Simulation summary

| crystal | space group | case | lab value | functional | result |
|---|---|---|---|---|---|
| orthorhombic β-LiAlO2 | - | - | LiAlO2 (P41212): volume 10.43 Å³/atom (345 K, diffraction) | r2SCAN meta-GGA | mean atomic volume 10.0 A^3/atom |
| elpasolite-type Cs2AgInF6 | - | - | - | PET-MAD-S 1.6 (machine-learned potential) | mean atomic volume 18.6 A^3/atom |
| β-tin Si(001) surface | - | 5.3 Å thick layer | - | BLYP | density of states N(E) averaged over approximately EF ± 0.4 eV 0.385 states/eV per atom |
| Bi2Sb4Te9 | C2/m, No. 12 | two-dimensional crystal, 1-layer-thick film | - | PBE+D3(BJ) | ⟨dNN⟩ 3.025 Å; z_max − z_min of the atomic positions 7.531 Å; lattice constant a 4.272 Å; b-axis lattice constant 22.25 Å |